DFT results

With r2SCAN, we obtain for Mg_Au× (next to 6 Au and 8 Mg) in Au3GeMg4 (P4/mmm) (32-atom host supercell) a mean outward displacement of first-shell atoms from the defect site of 0.040 Å and a largest atomic shift in the host crystal of 0.261 Å.
With PBEsol+DMFT, we obtain for Hg_Al (site 3 of 3) in Al5Co2Ni (R-3m) (doped with 5% mercury) a largest lasting magnetic moment of any d shell in the paramagnetic regime of 0.835 Bohr magnetons and a largest equal-time local magnetic moment of any d shell of 1.589 Bohr magnetons.
Calculations on Ti_Sn in paolovite (Pd2Sn) (1 of 8 replaced) with PBEsol yield a DOS within ~0.4 eV of EF of 0.417 states/eV per atom.
Experimentally, undoped Sr2SnO4 (Cmce) has an optical gap of 4.6 eV (roughly, at an unstated temperature, by optical absorption). Calculations on Re substituting for Sn in Sr2SnO4 (P42/ncm) (1 in 4) with PBEsol yield a calculated width of the largest electronic gap close to EF of 1.970 eV and a calculated electronic gap between occupied and empty levels of 0.374 eV.
With N12, we obtain for a (10-10)-oriented AlAuNiZr surface (P-3m1) (film 3.7 angstroms in thickness) a WF of 3.5 eV.
Calculations on a (0 1 0)-oriented CaMg5Pt6 surface (Cmmm) (film 6.4 angstroms in thickness) with HSE06 (remark: doubtful) yield a DOS within ~0.2 eV of EF of 0.359 states/eV per atom.
Calculations on a 2D sheet of Br2NbS2 (C2/m) (layer number N = 1) with rVV10 yield a conduction band minimum below the vacuum level of 4.2 eV.
Calculations on a (1 1 0)-oriented CoGaTi2 surface (P4/mmm) (film 7.8 angstroms in thickness) with v2-sregTM yield a WF of 4.3 eV.
Calculations on NbWMo3 (I4mm) with PBEsol yield a DOS within ~0.2 eV of EF of 0.485 states/eV per atom, a polycrystalline shear modulus in the Voigt-Reuss-Hill approximation of 120.8 GPa, a Hill-averaged Young's modulus of 315.1 GPa, an elastic tensor component C11 of 478.7 GPa, an elastic tensor component C12 of 164.3 GPa and an elastic tensor component C13 of 164.6 GPa.
Calculations on the (100) surface of Co7Cu (Imm2) (4.9 Å film) with LDA yield a WF of 4.3 eV.
With HISS, we obtain for CoPtNi2Al4 (I4/mmm) a DOS within ~0.4 eV of EF of 0.167 states/eV per atom, a spin polarisation in the vicinity of the Fermi level of 23.88 % and a largest single-site spin moment (m_max) of 1.654 Bohr magnetons.
With PBEsol, we obtain for AgInZr2 (P4/mmm) a ΔHf of -0.2 eV per atom.
In experiments on ZnSe (cubic, F-43m), the electron affinity is 4.09 eV. With PBEsol, we obtain for the (11-20) surface of ZnSe (R3m) (8.0 Å film) a conduction band minimum below the vacuum level of 3.7 eV.
With HSE06, we obtain for a neutral Pt-on-Ag antisite in Ru2PtAg (Cm) (36-atom cell) a DOS within ~0.4 eV of EF of 0.655 states/eV per atom.
With PBEsol, we obtain for Ba2O6SnTi (P4/mmm) a ΔHf of -2.7 eV per atom.
Calculations on Te substituting for S (next to 1 Sn and 2 Ti) in a sheet of Hf2Ti2SnS10 (1 in 30) with r2SCAN yield a substitutional energy of 0.9 eV.
With r2SCAN, we obtain for the (0001) surface of Sn2Se3 (R-3c) (9.7 Å film) a WF of 4.8 eV.
With r2SCAN, we obtain for Zn_Li in antifluorite Li2S (1 of 32 replaced) (remark: doubtful: the moment doesn't fit the electron count, so bands are partly filled on this k-mesh) a total spin moment ms of the cell of 0.776 Bohr magnetons and a largest single-site spin moment (m_max) of 0.083 Bohr magnetons.
With HSEsol, we obtain for a (11-20) film of SrGeF (about 8 Å thick (on the ordered crystal's own axes), with Si for the outermost Ge) a calculated smallest valence-to-conduction band gap at the same k-point of 0.765 eV.
With PBEsol, we obtain for PtRh2Ru (I4/mmm) a volume per atom of 14 Å³ per atom.
Calculations on a (0 0 1)-oriented scheelite EuO4V surface (film 8.5 angstroms in thickness) with PBEsol yield a surface energy of 0.7 J m-2.
Calculations on RbAuS2O8 (P-1) with HSE06 yield a calculated width of the largest electronic gap close to EF of 3.646 eV and a calculated electronic gap between occupied and empty levels of 3.646 eV.
With HSE03, we obtain for a (0 1 0)-oriented BrO2SrTl surface (P21/m) (film 8.7 angstroms in thickness) (remark: doubtful: it includes the strain energy of another functional's geometry) a surface energy of 0.3 J m-2.
As measured, Ag (phase not stated) has a mean surface energy of 1.12 J/m² (at melting point). With r²SCAN+D3(BJ), we obtain for the (10-11) surface of 4H-Ag (P63/mmc) (4.2 Å film) a surface energy of 1.3 J m-2.
With WC, we obtain for Al2CGa (P63/mmc) a DOS within ~0.4 eV of EF of 0.263 states/eV per atom.
Calculations on Rh_i× in As3Rh6SiSr (P-6m2) (relative to the pure elements, supercell of 33 atoms) with HSE06 (remark: doubtful: it includes the strain energy of another functional's geometry) yield an E_f of 3.6 eV.
With SevenNet-0 (machine-learned potential), we obtain for a (0001)-oriented Au3Cu3Ga surface (P63/m) (film 11.2 angstroms in thickness) a surface energy of 0.7 J m-2.
Calculations on V_Pd× in Ca2H4Pd (I4/mmm) (relative to the pure elements, supercell of 35 atoms) with MACE-MPA-0 (machine-learned potential) yield an E_f of 1.6 eV.
With PET-OMat-S (machine-learned potential), we obtain for AgCdInS3 (Cm) a wavenumber of the lowest-lying optical phonon at the Brillouin zone centre (negative if imaginary) of 34.58 cm^-1.
With HSE06, we obtain for a (1 0 0)-oriented HgS2TeZn2 surface (Imm2) (film 4.0 angstroms in thickness) a calculated smallest valence-to-conduction band gap at the same k-point of 2.970 eV.
With r²SCAN+rVV10, we obtain for a (1 0 0)-oriented FeTi4 surface (I4/m) (film 7.1 angstroms in thickness) a WF of 3.6 eV.
Calculations on Se_P (4-fold site) in Ag2P4Sr3Zn2 (P-3m1) (1 of 16 replaced) with PET-OMAD-S (machine-learned potential) yield a substitutional energy of -0.6 eV.